{"formula": "nine-layer rhombohedral BaRuO3", "case": "-1.6% uniaxial strain along [0001]", "measured": "unstrained BaRuO3 (9-layer polytype, R-3m): highest zone-centre phonon = 625 cm⁻¹ (single crystal, 300 K, Raman scattering)", "xc": "PET-MAD-S 1.6 (machine-learned potential)", "remark": "without LO-TO splitting", "highest zone-center phonon [cm⁻¹]": 634}
{"formula": "YPdAs", "sg": "F-43m", "case": "on the lattice of YPdSb", "xc": "r2SCAN", "remark": "without LO-TO splitting", "highest zone-center phonon [cm⁻¹]": 148}
{"formula": "WP4", "sg": "C2/m", "xc": "PET-OMat-S (machine-learned potential)", "remark": "without LO-TO splitting", "highest zone-center phonon [cm⁻¹]": 503}
{"formula": "CaScPt2Zn", "sg": "I-4m2", "xc": "PBEsol", "remark": "without LO-TO splitting", "highest zone-center phonon [cm⁻¹]": 260}
{"formula": "InZrCu4", "sg": "F-43m", "xc": "HISS", "remark": "without LO-TO splitting", "highest zone-center phonon [cm⁻¹]": 295}
{"formula": "TiAg2", "sg": "I4/mmm", "xc": "PBEsol", "remark": "without LO-TO splitting", "highest zone-center phonon [cm⁻¹]": 225}
{"formula": "Na2Al2SSe3", "sg": "C2", "case": "on the lattice of Ag2Al2SSe3", "xc": "r2SCAN", "remark": "without LO-TO splitting", "highest zone-center phonon [cm⁻¹]": 451}
{"formula": "AsNO", "sg": "P32", "case": "on the lattice of PNO", "xc": "r2SCAN", "remark": "without LO-TO splitting", "highest zone-center phonon [cm⁻¹]": 1052}
{"formula": "BeTe", "sg": "F-43m", "case": "+4.5% shear strain between [110] and [001]", "measured": "BeTe (F-43m): highest zone-centre phonon = 461 cm⁻¹ (film, Raman scattering)", "xc": "PBEsol", "remark": "without LO-TO splitting", "highest zone-center phonon [cm⁻¹]": 482}
{"formula": "BaHOBr", "sg": "P63mc", "xc": "HSE06", "remark": "without LO-TO splitting", "highest zone-center phonon [cm⁻¹]": 3802}
{"formula": "ordered Cd0.2Zn0.8Se0.8Te0.2", "sg": "R3m", "case": "at 0.5 GPa", "xc": "Stillinger-Weber (force field)", "remark": "without LO-TO splitting", "highest zone-center phonon [cm⁻¹]": 328}
{"formula": "BaTiS3", "sg": "C2/m", "measured": "BaTiS3 (hexagonal room-temperature phase, P63cm): highest zone-centre phonon = 385 cm⁻¹ (300 K, polarized Raman)", "xc": "PBEsol", "remark": "without LO-TO splitting", "highest zone-center phonon [cm⁻¹]": 405}
{"formula": "WHf3S8", "sg": "P-6m2", "xc": "LDA", "remark": "without LO-TO splitting", "highest zone-center phonon [cm⁻¹]": 410}
{"formula": "TeO2", "sg": "Fdd2", "measured": "TeO2 (P41212): highest zone-centre phonon = 786 cm⁻¹ (at 85 K, by Raman scattering, on a single crystal)", "xc": "r2SCAN", "remark": "without LO-TO splitting", "highest zone-center phonon [cm⁻¹]": 757}
{"formula": "ordered Pt3Te1.5Se0.5", "sg": "R3", "xc": "r2SCAN", "remark": "without LO-TO splitting", "highest zone-center phonon [cm⁻¹]": 187}
{"formula": "ordered Al0.5In0.5P0.25As0.25Sb0.5", "sg": "Fmm2", "case": "+2% uniaxial strain along [100]", "xc": "HSEsol", "remark": "without LO-TO splitting", "highest zone-center phonon [cm⁻¹]": 362}